Computed values

Compound  Symmetry  System  Functional  Remark  Result  measured
LaIn2BiSe4  P2/m  neutral vacancy on the selenium sublattice (next to 2 Bi, 3 In and 1 La), 32 atoms per supercell  TASK  -  calculated widest band gap in the vicinity of the Fermi level 1.136 eV; calculated HOMO-LUMO gap 1.136 eV  -
Pb4Se3Te  C2/m  neutral Se-on-Pb antisite (site 5 of 5), 32-atom cell  r2SCAN-L  -  calculated widest band gap in the vicinity of the Fermi level 0.439 eV; calculated HOMO-LUMO gap 0.439 eV  -
CoTeI  -  atomically thin sheet  HSE  -  calculated widest band gap in the vicinity of the Fermi level 1.553 eV; calculated HOMO-LUMO gap 1.553 eV  -
YScTi2O7  C2  -  BEEF-vdW  -  calculated widest band gap in the vicinity of the Fermi level 3.763 eV; calculated HOMO-LUMO gap 3.763 eV  -
SrHgO2  R-3m  substitutional silver on the mercury site, 1 of 7 replaced  r²SCAN  doubtful: the run may have ended in a false, metastable or unconverged electronic or spin state  calculated widest band gap in the vicinity of the Fermi level 2.509 eV; calculated HOMO-LUMO gap 0.000 eV  -
Ag3SiF7  Cm  -  HSE  doubtful  calculated widest band gap in the vicinity of the Fermi level 2.861 eV  -
scheelite scandium vanadate  -  substitutional titanium on the vanadium site, 1 of 8 replaced  LDA  doubtful: the moment doesn't fit the electron count, so bands are partly filled on this k-mesh  calculated widest band gap in the vicinity of the Fermi level 2.233 eV; calculated HOMO-LUMO gap 0.000 eV  undoped ScVO4 (I41/amd): optical gap = 3.49 eV (77 K, lowest band of the luminescence excitation spectrum)
Rb2MgZnF6  P4/mmm  substitutional boron on the zinc site, 1 of 4 replaced  GGA-PBEsol  -  calculated widest band gap in the vicinity of the Fermi level 4.607 eV; calculated HOMO-LUMO gap 0.000 eV  -
BaAg2GeSSe3  P1  neutral vacancy on the selenium sublattice (site 1 of 3), 32 atoms per supercell  r²SCAN  -  calculated widest band gap in the vicinity of the Fermi level 1.017 eV; calculated HOMO-LUMO gap 1.017 eV  -
CaZn2TeO6  R3  -  TPSSh  -  calculated widest band gap in the vicinity of the Fermi level 3.197 eV; calculated HOMO-LUMO gap 3.197 eV  -
GaAl2As2Sb  P1  neutral antisite gallium on the arsenic sublattice (site 2 of 4), 48 atoms per supercell  HSE  doubtful: the moment doesn't fit the electron count, so bands are partly filled on this k-mesh  calculated widest band gap in the vicinity of the Fermi level 0.206 eV; calculated HOMO-LUMO gap 0.000 eV; net spin magnetic moment per cell 0.760 μB; maximum atom-resolved spin moment 0.150 μB  -
Cd3Hg4ZnS8  Pm  -  SG4  -  calculated widest band gap in the vicinity of the Fermi level 0.276 eV; calculated HOMO-LUMO gap 0.276 eV  -
Ga2Al4AsSb5  P3m1  neutral antisite gallium on the aluminum sublattice (site 3 of 4), 36 atoms per supercell  TASK  -  calculated widest band gap in the vicinity of the Fermi level 0.918 eV; calculated HOMO-LUMO gap 0.918 eV  -
Al5N3O3  Pmm2  substitutional sulfur on the oxygen site (2-fold site), 1 of 12 replaced  AM05  -  calculated widest band gap in the vicinity of the Fermi level 2.513 eV; calculated HOMO-LUMO gap 2.513 eV  -
K2NaSbCl6  R3  neutral Cl interstitial, 30-atom cell  HSE  -  calculated widest band gap in the vicinity of the Fermi level 2.949 eV; calculated HOMO-LUMO gap 0.901 eV; net spin magnetic moment per cell 1 μB; maximum atom-resolved spin moment 0.215 μB  -
ferroelectric lithium tantalate  -  -  SOGGA11-X  -  calculated widest band gap in the vicinity of the Fermi level 7.559 eV; calculated HOMO-LUMO gap 7.559 eV  band gap = 4.8 eV
beta-lead(II) oxide  Pbcm  substitutional sodium on the lead site, 1 of 16 replaced  DD-RSH-CAM  doubtful: the run may have ended in a false, metastable or unconverged electronic or spin state  calculated widest band gap in the vicinity of the Fermi level 2.330 eV; calculated HOMO-LUMO gap 0.000 eV  undoped PbO (Pbcm): band gap = 2.7 eV (at an unstated temperature)
Sc2CdSnO6  R3  substitutional titanium on the scandium site (site 2 of 2), 1 of 8 replaced  HSE  -  calculated widest band gap in the vicinity of the Fermi level 2.951 eV; calculated HOMO-LUMO gap 1.269 eV; net spin magnetic moment per cell 1 μB; maximum atom-resolved spin moment 0.887 μB  -
ScIn2AlO6  C2/m  -  B1WC  -  calculated widest band gap in the vicinity of the Fermi level 3.031 eV; calculated HOMO-LUMO gap 3.031 eV  -
α-PbBiVO5  -  neutral vacancy on the vanadium sublattice, 32 atoms per supercell  DD-RSH-CAM  -  calculated widest band gap in the vicinity of the Fermi level 2.833 eV; calculated HOMO-LUMO gap 2.833 eV; net spin magnetic moment per cell 1 μB; maximum atom-resolved spin moment 0.562 μB  -
Zn8S5Se3  R3m  -  r²SCAN  -  calculated widest band gap in the vicinity of the Fermi level 1.972 eV; calculated HOMO-LUMO gap 1.972 eV  -
wurtz-stannite Ag2CdSiS4  -  substitutional tellurium on the sulfur site (site 1 of 3), 6.25% Te-doped  r2SCAN+D3(BJ)+SOC  -  calculated widest band gap in the vicinity of the Fermi level 1.264 eV; calculated HOMO-LUMO gap 1.264 eV  undoped Ag2CdSiS4 (Pmn21): band gap = 2.56 eV (powder, diffuse reflectance)
CdCN2  R-3m  Se substituting for Cd, 1 in 8  HSEsol  -  calculated widest band gap in the vicinity of the Fermi level 2.981 eV; calculated HOMO-LUMO gap 2.981 eV  -
Cs2LuAgCl6  Fm-3m  neutral vacancy on the silver sublattice, 40 atoms per supercell  GGA-PBEsol  -  calculated widest band gap in the vicinity of the Fermi level 3.657 eV; calculated HOMO-LUMO gap 0.000 eV  -